DFT results

crystal  symmetry  system  lab value  theory  average volume per atom [Å³ per atom]
WAs₂O₇  P2₁/c  -  -  DFT (LDA)  13.6
Co₂Pd  P3̄m1  uniaxial [0001] strain of +1.5%  -  PET-OMat-S (machine-learned potential)  12.7
Cd₅Hg₃S₇Se  R3m  uniaxial [0001] strain of +4.5%  -  DFT (LDA)  25.1
Li2TaNbSe6  R3  -  -  SevenNet-0 (machine-learned potential)  23.0
SrTaNO2  C2/m  -  -  r2SCAN+SOC  13.2
Y₂SiWO₈  I4̄  uniaxial [001] strain of +1.5%  -  DFT-PBEsol  11.6
K₂CuSb  Cmcm  (001) plane strained biaxially by -1%  -  DFT (r2SCAN)  32.1
MgZn₄O₅  R3m  -  -  PET-OMAD-S (machine-learned potential)  11.8
TiHfCN  P4/mmm  -  -  MS2  11.0
Sr₂PbTiO₆  P4/mmm  -  -  MACE-MPA-0 (machine-learned potential)  14.0
Cu₂CdSn  P6̄m2  -  -  DFT-PBE  19.1
Hf5Al2C3  R-3m  -2.4% biaxial strain in the (0001) plane  -  SevenNet-0 (machine-learned potential)  15.7
o-hafnium oxide  Pca2₁  (001) plane strained biaxially by +1.5%  unstrained HfO2 (P21/c): volume = 11.53 Å³/atom (diffraction)  CHGNet 0.3.0 (machine-learned potential)  11.6
bismuth monoselenide  Fm3̄m  -  volume = 26.87 Å³/atom (diffraction)  DFT-PBEsol  28.8
B2 MnZn  -  (001) plane strained biaxially by -0.8%  unstrained MnZn (Pm-3m): volume = 14.47 Å³/atom (diffraction)  MACE-MPA-0 (machine-learned potential)  13.7
WCo₄Ni₃  P4̄m2  -  -  DFT-PBEsol  10.9